Computed values

Compound; Space group; Case; Theory; Remark; Result; experiment
2H-CSi; P63mc, no. 186; wurtzite input cell; DFT-PBE; doubtful: it includes the strain energy of another functional's geometry; E_form -0.2 eV per atom; CSi (β, cubic, F-43m): formation enthalpy = -65.3 kJ/mol (298 K)
GeSc2Se2Te2; -; sheet, +1% biaxial strain in its plane; rev-vdW-DF2; -; "density of states within about 0.2 eV of the Fermi energy 0.280 states/eV per atom; total energy per atom referenced to zero strain 1.333 meV atom⁻¹; average in-plane stress (tensile positive) 1.209 N/m"; -
BiNbO6Sr2; P4/mmm, no. 123; -; DFT-PBE; -; E_form -2.3 eV per atom; -
InN2Sc; P4/mmm, no. 123; -; DFT-PBEsol; -; electron effective mass m* 0.12 m0; -
CoSi; Fm-3m, no. 225; -; DFT-PBE; -; "density ρ 5.707 g/cm³; ⟨dNN⟩ 2.331 angstrom; a-axis length 4.661 angstrom; smallest separation between any cobalt atom and another atom 2.331 angstrom"; CoSi (P213): density = 6.57 g/cm³
BiFe2O6Sb; Cm, no. 8; under biaxial strain of +1% in the (100) plane; DFT-PBE; -; cell volume per atom 15 Å3/atom; -
AsHo; Fm-3m, no. 225; -; DFT-PBEsol; not the ground state; "density ρ 8.488 g/cm³; ⟨dNN⟩ 2.863 angstrom; a-axis length 5.725 angstrom; mean distance between the arsenic site and the 6 closest atoms 2.863 angstrom"; a = 5.769 Å (NaCl type)
AuGaSeTe; Cc; -; DFT-PBEsol; -; E_form -0.2 eV per atom; -
F3Fe; Pm-3m, no. 221; under biaxial strain of -0.8% in the (001) plane; DFT (LDA); -; cell volume per atom 13 Å3/atom; unstrained F3Fe (R-3c): volume = 12.98 Å³/atom (diffraction)
C5MoNb2Ta2; R-3m, no. 166; -; DFT-PBE; -; density of states within about 0.2 eV of the Fermi energy 0.400 states/eV per atom; -
Ni3Sn2Sb2; Cm; -1.6% biaxial strain in the (001) plane; DFT-PBE; -; density of states within about 0.2 eV of the Fermi energy 0.403 states/eV per atom; -
PtS2; Pa-3, no. 205; -; PW91; -; density of states within about 0.4 eV of the Fermi energy 0.693 states/eV per atom; -
Ge3Hf3N16Si6; P1, no. 1; -; PET-OMat-S+D3(BJ) (machine-learned potential); -; lowest ω_opt(Γ) (< 0 if imaginary) 81.33 cm^-1; -
GaS6Ti2Tl; Pmm2, no. 25; under biaxial strain of +0.8% in the (001) plane; DFT-PBEsol; -; "a-axis length 4.822 angstrom; density ρ 4.124 g/cm³"; -
CLi; Immm, no. 71; under biaxial strain of -1.5% in the (100) plane; DFT (LDA); -; theoretical band gap 3.1 eV; -
Si2CGe; Pmn21; -2.25% biaxial strain in the (001) plane; DFT-r2SCAN; -; density of states within about 0.2 eV of the Fermi energy 0.113 states/eV per atom; -